C6H16F2N2O6SU (P-1): theory against experiment

Volume
- lab: 9.26 Å³/atom (150 K, diffraction)
- calculated, r2SCAN+rVV10: 9.01 Å³/atom